hybrid DFT (HSE06) predicts that orthorhombic GaY in Cmcm, no. 63 has a cell volume per atom of 24.1 Å³/atom. Experimentally, it has a volume of 23.79 Å³/atom (diffraction). MACE-MPA-0 (machine-learned potential) gives trigonal Ga5InAs6 in P31m, no. 157 (-1.5% uniaxial strain along [11-20]) a cell volume per atom of 24.6 Å³/atom. DFT (PBEsol) predicts that monoclinic Al5PtCo in Cm, no. 8 has a cell volume per atom of 14.2 Å³/atom. DFT (PBEsol) gives Cd2BaP2 in I4/mmm a cell volume per atom of 23.8 Å³/atom. MACE-MPA-0 (machine-learned potential) predicts that tetragonal Ni2Zr2GeSi in P4mm, no. 99 has a cell volume per atom of 15.7 Å³/atom. DFT (r2SCAN) gives Co4Si in I4/m a cell volume per atom of 10.8 Å³/atom. DFT (r2SCAN) predicts that YSc3Ag4 in P4/mmm has a cell volume per atom of 20.9 Å³/atom. PBEsol+D3(BJ) predicts that CO2 in R-3m (at 1.5 GPa) has a cell volume per atom of 11.9 Å³/atom. In experiments on CO2 (Pa-3) at ambient pressure, the volume is 14.82 Å³/atom (150 K, diffraction). MACE-MPA-0 (machine-learned potential) gives tetragonal ZrScTe in P4/nmm, no. 129 a cell volume per atom of 22.7 Å³/atom. DFT (LDA) gives monoclinic TiHfMg2N4 in P2/m, no. 10 a cell volume per atom of 10.1 Å³/atom. PET-OMat-S (machine-learned potential) predicts that tetragonal PbZnAg2Te4 in I-42m, no. 121 (at 3 GPa) has a cell volume per atom of 31.6 Å³/atom. DFT (r2SCAN) predicts that rhombohedral AlBAsSb in R3m, no. 160 has a cell volume per atom of 21.3 Å³/atom. DFT (r2SCAN) predicts that cubic RhRbCs2Cl6 in Fm-3m, no. 225 has a cell volume per atom of 31.8 Å³/atom. vdW-DF gives tetragonal Cu2IrTa in I4/mmm, no. 139 a cell volume per atom of 14.7 Å³/atom. r²SCAN-L gives MgLaCu2 in Fm-3m (+1.2% biaxial strain in the (111) plane) a cell volume per atom of 20.5 Å³/atom. DFT (r2SCAN) gives cubic Zn2NbMg in Fm-3m, no. 225 a cell volume per atom of 16.2 Å³/atom. HISS predicts that orthorhombic Ga2IrSc in Cmcm, no. 63 (at 1.5 GPa) has a cell volume per atom of 16.4 Å³/atom. LAK gives BeLi2SiTe4 in I-4 a cell volume per atom of 28.6 Å³/atom. DFT (r2SCAN) predicts that Cr2Ir5Au in I4/mmm has a cell volume per atom of 14.2 Å³/atom. DFT (PBEsol) predicts that orthorhombic Zn2Au3 in Immm, no. 71 has a cell volume per atom of 15.7 Å³/atom. DFT (PBEsol) gives monoclinic ordered Zr0.25Ti0.75Si in Cm, no. 8 (remark: doubtful: it relaxed to a cell whose proportions differ from the given one's by over 8%) a cell volume per atom of 15.3 Å³/atom. hybrid DFT (HSE06) predicts that tetragonal Sn4AuPt in P4/mmm, no. 123 has a cell volume per atom of 23.9 Å³/atom. r²SCAN+rVV10 predicts that tetragonal Fe2YP2 in I4/mmm, no. 139 has a cell volume per atom of 13.6 Å³/atom. PET-MAD-S 1.6 (machine-learned potential) gives tetragonal ZnMg2O3 in I4/mmm, no. 139 (at 16 GPa) a cell volume per atom of 8.7 Å³/atom.